Computed values

According to r²SCAN, TaP (P-6m2) has a magnetic moment of 0.00 μB per atom. According to r²SCAN, LiZnBO3 (Cc) has a density of 3.60 g/cm³, an energy above competing phases of -1 meV/atom and a cohesive energy of 5.22 eV/atom. In the lab, CrNiAs (P-62m) shows a volume of 13.09 Å³/atom (diffraction). At the r²SCAN level, CrNiAs (F-43m) shows a volume of 14.6 Å³ per atom. At the r2SCAN+rVV10 level, LaYH4Cl2 (R3m) shows a formation energy of -1.42 eV per atom. At the PBE level, Ba2CoN2 (I4/mmm) shows a formation energy of -0.41 eV per atom. According to r2SCAN+rVV10, CuBeS2 (P3m1) has a calculated band gap of 0.00 eV. According to r2SCAN+rVV10, Cs2GeF6 (Fm-3m) has a magnetic moment of 0.00 μB per atom. Experiment gives K2ReCl6 (Fm-3m) a volume of 26.64 Å³/atom (diffraction). At the r2SCAN+rVV10 level, K2ReCl6 (P4/mmm) shows a volume of 25.4 Å³ per atom.